First-principles data

## orthorhombic Br3Cs2I3Sn2 (Cmmm), -1% strain applied along the [100] axis
r²SCAN results
volume: 43.6 Å³/atom

## monoclinic cadmium gallate (Cc)
GGA-PBEsol results
volume: 13.3 Å³/atom

## rhombohedral Al3N8V3 (R3)
PET-OMat-S (machine-learned potential) results
volume: 11.6 Å³/atom

## rhombohedral BiLi6Sb (R-3m), (0001) in-plane biaxial strain of +0.5%
SCAN results
volume: 18.1 Å³/atom

## wurtzite InN (P63mc), +3% biaxial strain in the (0001) plane
PW91 results
volume: 16.5 Å³/atom
measured: unstrained InN (P63mc): volume 15.39 Å³/atom (diffraction)

## orthorhombic Cd4HgS5 (Imm2), (001) in-plane biaxial strain of +2%
DFT-LDA results
volume: 24.7 Å³/atom

## tetragonal AgBiO2 (P4mm)
GGA-PBE results
volume: 16.4 Å³/atom

## α-SnO (P4/nmm), +2.4% biaxial strain in the (001) plane
PBE+D3(BJ) results
volume: 18.0 Å³/atom
measured: unstrained SnO (P4/nmm): volume 18.13 Å³/atom (296 K, diffraction)

## orthorhombic Er6GaNi2 (Immm)
GGA-PBE results
volume: 23.7 Å³/atom

## cubic BaBiFeO6Sr (F-43m)
GGA-PBEsol results
remark: not the ground state
volume: 13.7 Å³/atom

## cubic FeTi (Pm-3m), (001) in-plane biaxial strain of +3.6%
GGA-PBEsol results
volume: 13.1 Å³/atom
measured: unstrained FeTi (Pm-3m): volume 13.18 Å³/atom (diffraction)

## hexagonal Hf3N6Ta2W (P-6), +2.4% strain applied along the [1-100] axis
GGA-PBE results
volume: 12.0 Å³/atom

## MgZnO2 (P3m1), P3m1 order with 50% unlike pairs
GGA-PBE results
volume: 12.3 Å³/atom

## tetragonal cadmium fluoride (P4_2/mnm), (001) in-plane biaxial strain of -2.4%
PET-MAD-S 1.6 (machine-learned potential) results
volume: 14.9 Å³/atom
measured: unstrained CdF2 (Fm-3m): volume 13.03 Å³/atom (diffraction)

## FeNi3 (Cmmm)
GGA-PBEsol results
volume: 10.6 Å³/atom
measured: FeNi3 (Pm-3m): volume 11.14 Å³/atom (diffraction)

## zircon-type thorium germanate, -2% strain applied along the [100] axis
r²SCAN results
volume: 14.2 Å³/atom
measured: unstrained ThGeO4 (I41/amd): volume 14.24 Å³/atom (diffraction)

## MnSe (Fm-3m)
MACE-MPA-0 (machine-learned potential) results
remark: not the ground state
volume: 20.1 Å³/atom
measured: volume 20.66 Å³/atom (diffraction)

## monoclinic AsGe2P3Zn2 (C2), at 6 GPa
GGA-PBE results
volume: 19.7 Å³/atom

## FeSi-type RuSi (P213)
r²SCAN results
volume: 13.0 Å³/atom

## Hf2GeSi3 (C2)
r²SCAN results
volume: 16.4 Å³/atom

## hexagonal GaN6Sc5 (P-6m2)
PET-OMAD-S (machine-learned potential) results
volume: 12.8 Å³/atom

## hexagonal BGaP2 (P-6m2)
DFT-LDA results
volume: 19.9 Å³/atom

## cubic AgCu2In (F-43m)
DFT-LDA results
volume: 14.7 Å³/atom

## α-ferric oxide
GGA-PBE results
volume: 10.2 Å³/atom
measured: volume 10.09 Å³/atom (diffraction)